Computed values

When rhombohedral aluminium carbide is calculated with r2SCAN, the formation energy from the elements is -0.27 eV/atom. In the lab, Al4C3 (R-3m) shows a formation enthalpy of -208 kJ/mol (trigonal, 298.15 K).
We ran r2SCAN on SnGeSb2SeTe4 [Cm] and found that its average bond length from Ge to its 6 closest atoms is 3.052 Å and its average bond length from Sn to its 6 closest atoms is 3.113 Å.
We ran HSE06 on a potassium phosphide(0001) slab [P6_3/mmc, hexagonal] (15.2 Å thick) and found that its calculated minimum direct band gap is 0.819 eV.
We ran PBE+D3(BJ) on a neutral Hg vacancy in cinnabar-type mercury oxide (24-atom cell, O-rich growth conditions) and found that its formation enthalpy is 2.39 eV.
When As2Pd2Sr [I4/mmm, tetragonal] is calculated with PBEsol, the near-Fermi-level density of states (DOS, window half-width ≈ 0.4 eV) is 0.427 states/eV per atom.
When a (110) film of NbO (about 8 Å thick, with Ru for the outermost Nb) is calculated with r2SCAN, the electron work function is 4.89 eV.
When a neutral H interstitial defect in O6Pt3Zn [Cmmm, orthorhombic] (30-atom simulation cell) is calculated with PBEsol (remark: doubtful: the moment doesn't fit the electron count, so bands are partly filled on this k-mesh), the calculated largest gap near EF is 0.840 eV and the calculated occupied-unoccupied gap is 0.000 eV.
We ran HSE06@PBE on scheelite-type calcium molybdate and found that its calculated minimum direct band gap is 5.205 eV. Measurements on CaMoO4 (I41/a) find a band gap of 4.5 eV (tetragonal scheelite, single crystal, optical absorption).
When a rutile titania(100) slab (6.9 Å thick) is calculated with PBEsol, the CBM depth below vacuum is 5.67 eV. Measurements on TiO2 (rutile, P42/mnm) find an electron affinity of 3.9 eV (approximate).
We ran LDA on Al2Co3Fe [P-3m1, trigonal] (remark: doubtful: it includes the strain energy of another functional's geometry) and found that its formation energy from the elements is -0.40 eV/atom.
We ran LDA on As replacing S (site 3 of 6) in S6SnW2 [P3m1, trigonal] (1/24 substitution) (remark: doubtful: it includes the strain energy of another functional's geometry) and found that its substitutional energy is 1.94 eV.
We ran PBE on a silver perrhenate scheelite(001) slab (11.6 Å thick) and found that its surface formation energy is 0.16 J/m^2.
When a silicon dioxide(110) slab [I-4, tetragonal] (12.5 Å thick) is calculated with PBE, the CBM depth below vacuum is 4.33 eV. When SiO2 (amorphous) is measured, the electron affinity is 0.9 eV (298 K).
When Ge2InScTe5 [P3m1, trigonal] is calculated with rev-vdW-DF2, the formation energy from the elements is -0.43 eV/atom.
We ran PBE on GeSc2SnTe5 [Cm, monoclinic] and found that its formation energy from the elements is -0.71 eV/atom.
When As replacing Se in antimony selenoiodide [Pnma, orthorhombic] (1/8 substitution) is calculated with PET-OMat-S+D3(BJ) (machine-learned potential), the substitutional energy is 1.06 eV.